Simulation summary

[PBE+D3(BJ)] ordered ReSe1.5Te0.5 (P3m1): mean atomic volume = 20.5 A^3/atom
[SevenNet-0 (machine-learned potential)] Sn3Se2Te (P-3m1), (0001) plane strained biaxially by +0.75%: mean atomic volume = 29.5 A^3/atom
[PET-MAD-S 1.6 (machine-learned potential)] RbF (Fm-3m): mean atomic volume = 22.2 A^3/atom; vs measured: volume = 22.43 Å³/atom (diffraction)
[rev-vdW-DF2] InGa3Se3S (P3m1), at 3 GPa: mean atomic volume = 23.3 A^3/atom
[PBE+D3(BJ)] 1T-TaSe2 (P-3m1): mean atomic volume = 21.0 A^3/atom; vs measured: TaSe2 (P63/mmc): volume = 21.75 Å³/atom (diffraction)
[PBE] BaSrMgTeO6 (F-43m): mean atomic volume = 13.4 A^3/atom
[PET-MAD-S 1.6 (machine-learned potential)] ordered GaP0.25As0.75 (Pmm2): mean atomic volume = 22.1 A^3/atom
[Stillinger-Weber (force field)] zinc-blende HgTe, -1.6% axial strain in the [110] direction: mean atomic volume = 33.5 A^3/atom; vs measured: unstrained HgTe (F-43m): volume = 33.70 Å³/atom (diffraction)
[GFN1-xTB (tight binding)] InGa2As3 (Imm2): mean atomic volume = 24.4 A^3/atom
[MACE-MPA-0 (machine-learned potential)] Cd2Sn2S3Se (Cm), at 2 GPa: mean atomic volume = 23.0 A^3/atom
[PET-OMat-S (machine-learned potential)] Fe5B2Si (I4/mcm), +0.75% axial strain in the [001] direction: mean atomic volume = 9.7 A^3/atom
[PBE+D3(BJ)] BeAl (P-6m2), at a pressure of 8 GPa: mean atomic volume = 11.4 A^3/atom